compound  space group  case  functional  result  experiment
cubic ThO2  -  -  PBEsol  shear modulus of a randomly oriented polycrystal 95.3 GPa; Young's modulus (isotropic average) 247 GPa; isotropic Poisson ratio ν 0.297; elastic constant C11 371 GPa; elastic constant C12 119 GPa; elastic constant C13 119 GPa  shear modulus = 97.2 GPa (single crystal, 298 K), Young's modulus = 242 GPa (thorianite, 293 K), Poisson's ratio = 0.28 (cubic), C11 = 367 GPa (fluorite, single crystal), C12 = 106 GPa (cubic, single crystal, 298 K)
orthorhombic SiSe2  -  structure relaxed with r2SCAN+rVV10  DD-r2SCANH with spin-orbit coupling  computed min. direct gap 3.52 eV  -
hcp Cd  -  -  r2SCAN+D4  compressional wave velocity vp 3.14 km/s; speed of sound (shear) 1.71 km/s; characteristic Debye temperature Θ 194 K  longitudinal speed of sound = 2.78 km/s (bulk (plate) velocity), transverse speed of sound = 1.5 km/s (polycrystal, 293 K), Debye temperature = 168 K (from elastic constants)
Cd2SiO4  Fddd  -  vdW-DF-cx, Reuss's bound, as under hydrostatic pressure  incompressibility 117 GPa  bulk modulus = 119.2 GPa (single crystal, 298 K, single-crystal X-ray diffraction in a diamond-anvil cell to 9.51 GPa)
spinel Co3O4  -  -  r2SCANh  Co spin moment 2.43 Bohr magnetons  ordered moment = 3.02 μB (normal spinel, for Co)
D022 VNi3  I4/mmm, #139  -  PET-OMATPES (a learned potential that was trained on r2SCAN), at its own relaxed structure and not DFT's  average volume per atom 11 Å3/atom  volume = 11.14 Å³/atom (diffraction)
potassium niobium oxide K4Nb6O17  Pna2_1, #33  -  PBEsol  maximum Gamma-point phonon wavenumber with the LO-TO correction 922 cm⁻¹  -
orthorhombic EuMnO3  -  -  PBE+D3  magnetic moment 0.6 Bohr magnetons per atom  -
hexagonal InGaO3  P63/mmc  -  vdW-DF-cx  lattice parameter along the a axis 3.333 Å; unit-cell edge length c 12.096 Å  a = 3.31, c = 12.039 Å (diffraction)
Cs2SnP2Se6  P2_1/c, #14  -  r2SCAN+rVV10, corrected for spin-orbit coupling  ΔHf -0.7 eV/atom  -
chalcopyrite MgSiP2  -  -  r2SCANh  average volume per atom 21 Å3/atom  volume = 20.65 Å³/atom (diffraction)
Pt2B  P63/mmc  -  r2SCANh  lattice parameter along the a axis 2.918 Å; unit-cell edge length c 10.319 Å  -